Computed values

crystal	space group	system	functional	remark	result	experiment
RuAg6Pd2	Immm	on the lattice of RuPd2Pt6	DFT-PBEsol	-	spin polarization P close to the Fermi level -52.03 %	-
DyMoO4	I41/amd	-	HISS	-	largest atomic spin magnetic moment 4.936 Bohr magnetons	-
KMoBr6	R-3m	-	DFT-HSE06	doubtful: it relaxed to a cell whose proportions differ from the given one's by over 8%	largest atomic spin magnetic moment 0.907 Bohr magnetons	-
ZrCrNi4Te6	Pm	-	rev-vdW-DF2	-	electronic DOS in a window of about ±0.4 eV centered on the Fermi energy 0.757 states/eV per atom; spin polarization P close to the Fermi level 9.56 %; largest atomic spin magnetic moment 1.976 Bohr magnetons	-
Pd5Zn	C2/m	-	DFT-PBEsol	-	crystal density 11.54 g/cm3; mean nearest-neighbor separation 2.713 Å; length of lattice vector a 4.721 Å; unit-cell parameter b 8.193 Å; lattice parameter c 4.719 Å; interaxial angle β in the conventional cell 109.7 °	-
WAlSe4	Pmmm	-	DFT-HSE06	-	theoretical VBM–CBM gap 0.00 eV	-
Zr4Ti4Ag3Hg	I4mm	-	SOGGA	-	average volume per atom 18.6 A^3/atom	-
Au4InSn2Sb	Pmm2	-	r2SCAN+rVV10	-	average volume per atom 21.6 A^3/atom	-
LaNiO6Br	P312	-	HISS	not the ground state	C44 65.27 GPa; largest atomic spin magnetic moment 1.753 Bohr magnetons; Voigt-Reuss-Hill Poisson ratio ν_VRH 0.320; polycrystalline longitudinal sound velocity 6.457 km s⁻¹; transverse elastic wave velocity in the polycrystal 3.320 km s⁻¹; θ_D from elastic constants 478.2 K	-
YRu2BP	Cmcm	-	DFT-r2SCAN	-	theoretical VBM–CBM gap 0.00 eV	-
Pr2Fe2O3Se2	I4/mmm	-3% biaxial strain in the (001) plane	DFT-PBEsol	-	length of lattice vector a 3.820 Å; lattice parameter c 18.45 Å; crystal density 7.398 g/cm3; mean nearest-neighbor separation 2.233 Å; d_min(Pr–first shell) 2.283 Å; maximum distance from Pr to its first-shell neighbors 2.283 Å	unstrained Pr2Fe2O3Se2 (I4/mmm): a = 4.047 Å (powder X-ray diffraction)
orthorhombic Bi2Se3	Pnma	-	PET-MAD-S 1.6 (machine-learned potential)	-	average volume per atom 30.0 A^3/atom	volume 28.11 Å³/atom (diffraction)
Pb3Au2Hg2Sb4	P-3m1	-	DFT-r2SCAN	-	average volume per atom 28.5 A^3/atom	-
CsMg3CdP3	Pmm2	on the lattice of CsMg3CdAs3	r2SCAN+D3(BJ)	doubtful	electron effective mass 0.37 m_0	-
LaY3Zn3Ga	R3m	R3m order with 25% unlike pairs	DFT-r2SCAN	-	electronic DOS in a window of about ±0.4 eV centered on the Fermi energy 0.748 states/eV per atom; energy relative to the R3m ordering with 50% unlike pairs -7.847 meV per atom	-
Ag5HF4	R-3m	-	DFT-r2SCAN	-	crystal density 7.611 g/cm3; mean nearest-neighbor separation 2.360 Å; length of lattice vector a 3.168 Å; lattice parameter c 46.42 Å; mean distance between the silver site and the 6 closest atoms 2.403 Å	-